| formula | symmetry | system | method | remark | result | experiment |
|---|---|---|---|---|---|---|
| LiGdMgSiO4F2 | I41/acd | - | an estimate of Ce³⁺'s light (r2SCAN+U ΔSCF and a learned potential's force constants) | in a strongly distorted host | estimated Stokes shift of Ce³⁺ 0.36 eV; estimated width of each of Ce³⁺'s two emission bands at 300 K 249 meV | - |
| beta-Lu2Si2O7 | - | - | r2SCAN+rVV10 | - | volume 13 Å³/atom | volume 12.51 Å³/atom (293 K, diffraction) |
| Lu2MnCo5B2 | P4/mbm | - | r2SCAN | the magnetic order is undecided | largest atomic moment 3.55 μB; magnetisation 0.00 T; size of the spin polarisation at Fermi level 0.00 %; lead of parallel spins over the best other order -11 meV per magnetic atom | - |
| BaPdPtIn2 | P4/nmm | (112) surface plane | r2SCAN | - | surface energy 0.8 J/m2 | - |
| Ni3Nb7O20 | P-1 | neutral V_O center | r2SCAN | - | change of the net moment by a vacancy -2.09 μB | - |
| Hf4Ti11WO32 | P1 | - | HSE06 | - | energy of formation -3.2 eV/atom | - |
| Au3Ti6N4 | P-31m | - | r2SCAN | - | bulk modulus 195 GPa | - |
| KSiON | P212121 | - | r2SCAN | - | density 3.00 g/cm³; energy above competing phases 62 meV/atom; cohesive energy 5.10 eV/atom | - |
| Cd5Mn2O8 | Immm | - | r2SCAN+U | - | largest atomic moment 4.30 μB; magnetisation 0.00 T; lead of parallel spins over the best other order -7 meV per magnetic atom | - |
| NbSbO4 | C2/c | - | r2SCAN | - | density 5.84 g/cm³; energy above competing phases 107 meV/atom; cohesive energy 5.58 eV/atom | NbSbO4 (stibiocolumbite, Pna21): density 5.68 g/cm³ |
| MgNiO2 | P4/mmm | - | HSE06 | - | largest atomic moment 1.67 μB; magnetisation 0.00 T; lead of parallel spins over the best other order -126 meV per magnetic atom | - |
| Na3As | P63cm | - | the study of doping limits (r2SCAN+rVV10, against HSE06's band edges) | - | p-type doping limit above the valence-band top 0.04 eV; n-type doping limit below the conduction-band bottom -0.94 eV | - |
| Sc2WO6 | P21/c | - | HSE06 | - | theoretical band gap 4.4 eV | - |
| Sr2MgO2Te | P4/mmm | - | r2SCAN+rVV10 | - | bulk modulus 71 GPa | - |
| AlAsS3 | C2/m | - | r2SCAN+rVV10 | - | theoretical band gap 1.4 eV | - |
| Ca2PbZrO6 | R3 | - | r2SCAN | - | electronic permittivity by r2SCAN 4.27 | - |